Formula	Symmetry	Case	experiment	Functional	Remark	Result
WMoGeSi3	Amm2	uniaxial [100] strain of +3%	-	r²SCAN	-	computed VBM–CBM gap 0.00 eV
dicopper oxide	Fm-3m	-	-	PBE+D4	-	density of states N(E) averaged over approximately EF ± 0.2 eV 1.024 states/eV per atom; mean Fermi velocity ⟨vF⟩ 1.223 10⁵ m/s
NaCl-type cadmium(II) telluride	-	-	CdTe (cubic, F-43m): density 5.86 g/cm³	GGA-PBE	-	crystal density 6.930 g/cm^3; average nearest-neighbour interatomic distance 3.064 Å; a 6.127 Å; shortest interatomic distance involving Cd 3.064 Å
potassium iodide	Fm-3m	uniaxial [110] strain of -0.5%	unstrained KI (rocksalt, Fm-3m): band gap 6.3 eV (80 K, direct, Γ15(3/2)-Γ1 interband threshold, optical absorption)	LDA	-	computed Eg^dir 3.690 eV
Lu3NbO7	Cmmm	-	-	MACE-MPA-0+D3(BJ) (machine-learned potential)	-	formation energy from the elements -3.51 eV per atom
ordered W0.5Mo0.5O3	Cmm2	uniaxial [001] strain of -3%	-	r²SCAN	doubtful	orientationally averaged effective hole mass (harmonic average) 1.693 m_e
HfZr2O6	I4/mmm	-	-	GLLB-SC	-	computed Eg^dir 6.306 eV
AgTaO3	R-3c	-	-	HSE06@PBE	-	computed VBM–CBM gap 3.76 eV
ordered Ta0.5Nb0.5W	Pm	-	-	GGA-PBEsol	-	computed VBM–CBM gap 0.00 eV
Fe4Co3Ni	P4/mmm	uniaxial [110] strain of +1.5%	-	WC	-	density of states N(E) averaged over approximately EF ± 0.2 eV 1.056 states/eV per atom; degree of spin polarisation around EF -71.46 %; maximum site-projected spin moment 2.784 Bohr magnetons
TaNb5N6	C2/m	-	-	PET-MAD-S 1.6 (machine-learned potential)	-	Hill shear modulus 113.0 GPa; Hill Young's modulus EH 296.0 GPa
Ho5Fe6Co15C4	P6/mmm	-	-	GGA-PBE	-	V/N 12.5 Å³ per atom
Al2Cu	P-3m1	(0001)-plane biaxial strain: -2%	unstrained Al2Cu (I4/mcm): volume 14.96 Å³/atom (diffraction)	EAM (force field)	-	V/N 13.4 Å³ per atom
GaAlTe3	C2/m	-	-	GGA-PBE	doubtful	density of states N(E) averaged over approximately EF ± 0.2 eV 0.120 states/eV per atom
ordered Sn1.5Si0.5Pb	Cm	-	-	r²SCAN	-	crystal density 6.434 g/cm^3; average nearest-neighbour interatomic distance 2.723 Å; a 15.27 Å; b 4.533 Å; unit-cell edge length c 6.600 Å; β angle of the conventional unit cell 115.5 degrees
GeBi3SbTe7	P3m1	-	-	HSEsol	-	computed Eg^dir 0.589 eV
Ho3NiAl10	Pmmm	-	-	GGA-PBE	-	formation energy from the elements -0.39 eV per atom
InGa2AlO6	R3	-	-	SevenNet-0 (machine-learned potential)	-	Hill shear modulus 75.95 GPa; Hill Young's modulus EH 200.4 GPa; c11 324.5 GPa; c12 156.6 GPa; c13 110.1 GPa; c33 275.3 GPa
CsCl-type NiMn	-	(001)-plane biaxial strain: +2%	-	r²SCAN	-	density of states N(E) averaged over approximately EF ± 0.2 eV 0.486 states/eV per atom; mean Fermi velocity ⟨vF⟩ 4.938 10⁵ m/s; degree of spin polarisation around EF -35.02 %; maximum site-projected spin moment 3.857 Bohr magnetons; mean in-plane stress σ∥ (positive = tensile) 3.800 GPa
Pb2Si3CGe4	R3m	fixed Sn2Si3CGe4 cell	-	GGA-PBE	doubtful	density of states N(E) averaged over approximately EF ± 0.2 eV 0.205 states/eV per atom
LiIn3As2Se2	P-4m2	-	-	PET-OMAD-S (machine-learned potential)	-	V/N 27.0 Å³ per atom
ordered Hf0.5Ti0.5O2	I-4m2	(001)-plane biaxial strain: -1.2%	unstrained Hf0.5Ti0.5O2 (Pbcn): density 7.21 g/cm³	GGA-PBEsol	-	a 3.831 Å; unit-cell edge length c 10.20 Å; crystal density 6.442 g/cm^3; average nearest-neighbour interatomic distance 1.971 Å; smallest first-neighbour distance of hafnium 1.999 Å; distance from Hf to its farthest first-shell neighbor 2.148 Å
K2TaAsO6	Fm-3m	-	-	HSE06@PBE	-	computed VBM–CBM gap 3.44 eV
SnZnS2	P-6m2	-	-	optB88-vdW	-	V/N 28.2 Å³ per atom
ZrMoO6	Pmm2	(100) biaxial strain, ε∥ = -3%, ε⊥ = 0	-	GGA-PBEsol	-	average nearest-neighbour interatomic distance 1.882 Å; smallest first-neighbour distance of molybdenum 1.738 Å; distance from Mo to its farthest first-shell neighbor 1.940 Å
Ga2BAl3N6	P31m	-	-	revPBE	-	computed Eg^dir 3.426 eV
PbSiGe2	P-4m2	fixed SnSiGe2 cell	-	GGA-PBEsol	-	density of states N(E) averaged over approximately EF ± 0.2 eV 0.080 states/eV per atom; Hill shear modulus 28.72 GPa; Hill Young's modulus EH 75.74 GPa; c11 113.9 GPa; c12 41.55 GPa; c13 55.21 GPa
anatase (titania)	-	-	band gap 3.28 eV (anatase, commercial powder, 9 m2/g)	PBE0	-	computed VBM–CBM gap 4.38 eV
4H-carborundum	-	initialized in form 1 of P63mc	-	rVV10	-	ΔE relative to P-6m2 -1903 meV atom⁻¹
ordered In0.5Ga0.5As	R-3m	-	-	RPBE	-	density of states N(E) averaged over approximately EF ± 0.2 eV 0.539 states/eV per atom
YSc2AlN4	Cm	+0.75% biaxial strain in the (100) plane	-	r²SCAN	-	orientationally averaged effective hole mass (harmonic average) 0.482 m_e; ΔE vs. the undeformed cell 1.593 meV atom⁻¹; mean in-plane stress σ∥ (positive = tensile) 3.184 GPa
Li4TaCo3O8	R-3m	-	-	vdW-DF2	-	V/N 10.0 Å³ per atom